First-principles data

Q: What does r2SCAN give for rock-salt ScN in Fm-3m (no spin)?
A: The volume is 11.4 A^3/atom.
When ScN (Fm-3m) is measured, the volume is 11.39 Å³/atom (diffraction).

Task: estimate the r²SCANh result for Bi15ScZr8O40 in P1.
Answer: volume 13.3 A^3/atom

Task: estimate the r²SCAN+rVV10 result for NiAuIn2 in Fm-3m.
Answer: volume 17.3 A^3/atom

Task: estimate the SCAN result for Ba₂LaRuO₆ in C2/m, #12.
Answer: volume 15.6 A^3/atom
In the lab, Ba2LaRuO6 (P-1) shows a volume of 15.59 Å³/atom (diffraction).

Task: estimate the r²SCAN+rVV10 result for In₂AlSb₃ in I4̄m2, #119.
Answer: volume 32.7 A^3/atom

Q: What does r²SCAN+D4 give for LiC5O4NH8 in P1?
A: The volume is 8.1 A^3/atom.
In experiments on LiC5O4NH8 (P1), the volume is 8.31 Å³/atom (143 K, diffraction).

Task: estimate the HSE06+D3 result for AlS in P63/mmc.
Answer: volume 20.9 A^3/atom

Task: estimate the r2SCAN result for Bi₁₅PdV₁₆O₆₄ in Imm2, #44.
Answer: volume 14.2 A^3/atom

Task: estimate the optB86b-vdW result for SrSn2O3 in Pcca.
Answer: volume 22.8 A^3/atom

Task: estimate the r²SCANh result for LuCuTe2 in P3m1.
Answer: volume 27.5 A^3/atom

Task: estimate the r2SCAN result for La₃AlC₃ in Pmma, #51.
Answer: volume 22.0 A^3/atom

Task: estimate the r2SCAN result for Zr5Sn3P in P63/mcm.
Answer: volume 21.2 A^3/atom

Q: What does r2SCAN give for RbCdAuS₂ in Pcca, #54?
A: The volume is 27.7 A^3/atom.
Measurements on it find a volume of 27.03 Å³/atom (diffraction).

Task: estimate the PBEsol result for Ti3Ga2N in P4132.
Answer: volume 13.0 A^3/atom

Task: estimate the r2SCAN result for Sc2AgSe in Cmcm.
Answer: volume 20.7 A^3/atom

Q: What does r²SCAN+rVV10 give for aluminum tantalate (AlTaO₄) in P2/c, #13?
A: The volume is 10.0 A^3/atom.
As measured, AlTaO4 (C2/m) has a volume of 11.73 Å³/atom (diffraction).

Task: estimate the r²SCAN+rVV10 result for cubic barium metaplumbate in Pm3̄m, #221.
Answer: volume 15.6 A^3/atom
As measured, BaPbO3 (C2/m) has a volume of 15.47 Å³/atom (diffraction).

Q: What does r2SCAN give for CaLa₈Ir₄ in C2/m, #12?
A: The volume is 35.2 A^3/atom.

Task: estimate the r2SCAN result for Mo₃Zn₂AlN in Fd3̄m, #227.
Answer: volume 12.8 A^3/atom

Q: What does r2SCAN give for Mg2Ru3O8 in C2/m?
A: The volume is 10.9 A^3/atom.

Task: estimate the r2SCAN result for Y₁₂Co₅Hg in Immm, #71.
Answer: volume 24.6 A^3/atom

Q: What does r²SCAN+rVV10 give for TbGeBi in Cmcm, #63?
A: The volume is 25.2 A^3/atom.

Task: estimate the PBE0 result for Ba₃La₈PtF₃₂ in P1, #1.
Answer: volume 14.7 A^3/atom

Task: estimate the r²SCAN+rVV10 result for Rb₃Bi₂I₆Br₃ in P3̄m1, #164.
Answer: volume 43.0 A^3/atom